Simulation summary

DFT-LDA run on fcc copper, at 6 GPa finished: volume = 10.6 Å³ per atom [measured: Cu (Fm-3m) at ambient pressure: volume 11.58 Å³/atom (diffraction)]
GGA-PBE run on ScSn₂TaO₆ (Pmm2) (remark: doubtful) finished: lattice constant c = 4.563 Å
r²SCAN run on anatase-type ZrO2 (I41/amd), -1% biaxial strain in the (001) plane finished: static dielectric constant = 14.3 [measured: unstrained ZrO2 (tetragonal, P42/nmc): static permittivity 26 (ceramic, 298 K, at 100 kHz)]
r2SCAN+rVV10 run on 2Ha-tantalum(IV) selenide finished: density of states within about 0.2 eV of the Fermi level = 0.764 states/eV per atom
r2SCAN+D4 run on CsCl-type LiAg (Pm-3m) finished: density of states within about 0.2 eV of the Fermi level = 0.272 states/eV per atom
PET-OMat-S (machine-learned potential) run on C54 TiSi2 (Fddd) finished: volume = 14.1 Å³ per atom [measured: volume 14.14 Å³/atom (diffraction)]
GGA-PBEsol run on ordered Ga₀.₅Al₁.₅O₃ (Cm), +1.6% uniaxial strain along [001] finished: longest distance from Al to its first shell of neighbours = 2.022 Å, mean transverse strain = -0.538 %
r²SCAN run on HfSi₄Ge₅ (I4̄m2) finished: density of states within about 0.2 eV of the Fermi level = 0.158 states/eV per atom
PET-OMat-S (machine-learned potential) run on RuCo₂MnNi₄ (P4̄m2) finished: bulk modulus = 168 GPa
PBE+U run on Mg₂₃Eu₆B (Fm3̄m) finished: lattice constant a = 14.73 Å
GLLB-SC run on Li₂TaNbO₆ (R3) (remark: doubtful) finished: mean electron effective mass = 1.56 electron masses
GGA-PBE run on MoHfP₂ (P3̄m1), +3.6% uniaxial strain along [11-20], other dimensions held finished: mean distance to the nearest neighbour = 2.540 Å, shortest distance from Mo to its first shell of neighbours = 2.506 Å, longest distance from Mo to its first shell of neighbours = 2.519 Å
GGA-PBE run on ordered Ge₀.₂Si₀.₈ (C2/m) finished: volume = 21.0 Å³ per atom
MACE-MPA-0 (machine-learned potential) run on ordered Ta₀.₂Nb₀.₈C (C2/m) finished: shear modulus (Hill average) = 185.6 GPa, Young's modulus (Hill average) = 471.7 GPa, Poisson's ratio (Hill average) = 0.271, longitudinal speed of sound in a polycrystal = 8.127 km/s, transverse speed of sound in a polycrystal = 4.557 km/s, elastic Debye temperature = 671.3 K
PBE+D3(BJ) run on TiSnS₃Se (P3m1) finished: formation energy = -0.89 eV per atom
GGA-PBEsol run on TaCrN₂ (P3m1), no spin finished: volume = 11.2 Å³ per atom
GGA-PBE run on Sn2SSe (P4/mmm) finished: bulk modulus = 51 GPa
LAK run on CdO (F-43m) (remark: doubtful: the differences between the cells may be largely numerical noise or rounding; without LO-TO splitting) finished: highest zone-center phonon frequency = 352 cm⁻¹ [measured: CdO (rocksalt, Fm-3m): highest zone-centre phonon 262 cm⁻¹ (infrared measurements)]
GGA-PBE run on K₄ZnP₂ (R3̄m), +3% shear strain between [0001] and [1-100] finished: energy relative to the unstrained cell = 0.507 meV/atom, shear stress = 0.157 GPa
PET-OMat-S (machine-learned potential) run on SiO2 (P6222), +0.5% biaxial strain in the (0001) plane finished: energy relative to the unstrained cell = 0.321 meV/atom, mean in-plane stress, positive in tension = 0.737 GPa
GGA-PBEsol run on MnFe2Pd4Co5 (Pmm2) finished: volume = 12.2 Å³ per atom
EAM (force field) run on Co₃Pd₄Ni₃ (Cm) finished: lowest optical phonon at the zone centre (negative if imaginary) = 78.61 cm⁻¹
MACE-MPA-0+D3(BJ) (machine-learned potential) run on BaLaGaO4 (I4mm), +3% uniaxial strain along [001] finished: volume = 14.4 Å³ per atom [measured: unstrained BaLaGaO4 (P212121): volume 15.42 Å³/atom (diffraction)]
MACE-MPA-0 (machine-learned potential) run on BaPbZr₂O₆ (Pmm2) finished: bulk modulus = 137 GPa